Q: What does CHGNet 0.3.0 (machine-learned potential) give for Ca2FeNbO6 [P4/mmm] (remark: without LO-TO splitting)?
A: The highest-frequency Γ mode without LO–TO splitting is 734 cm⁻¹.

Task: estimate the DFT (PBEsol) result for Al4AsSb3 [I-42m] (+1.2% biaxial strain in the (001) plane) (remark: without LO-TO splitting).
Answer: highest-frequency Γ mode without LO–TO splitting 340 cm⁻¹

Task: estimate the PET-MAD-S 1.6 (machine-learned potential) result for nickel monoaluminide (NiAl) [C2/m] (biaxial ε∥ = -1%, (010) plane).
Answer: volume per atom 12 Å³/atom
In the lab, unstrained NiAl (Pm-3m) shows a volume of 11.96 Å³/atom (diffraction).

Task: estimate the DFT (PBE) result for face-centered cubic ruthenium metal.
Answer: ρ 12.14 g/cm^3, ⟨dNN⟩ 2.694 Å, a 3.810 Å and average distance from the Ru site to its 12 nearest neighbors 2.694 Å
When Ru (hcp, P63/mmc) is measured, the density is 12.1 g/cm³ (298 K).

Task: estimate the DFT (r2SCAN) result for ordered Sn0.5Ge0.5S1.5Se0.5 [P1] (biaxial ε∥ = +1.5%, (001) plane).
Answer: electron effective mass m* 0.40 m_e

Q: What does hybrid DFT (HSE06) give for a 2D sheet of CrPSe4?
A: The theoretical E_gap is 1.1 eV.

Q: What does DFT (PBEsol) give for zinc(II) selenide (ZnSe) (biaxial ε∥ = -1.5%, (001) plane)?
A: The energy difference ΔE with respect to the unstrained lattice is 2.969 meV/atom and the mean in-plane stress (negative in compression) is -1.278 GPa.

Task: estimate the DFT-LDA result for ZnGeO2 [C2/m].
Answer: hole effective mass (harmonic mean over directions) 0.849 m_e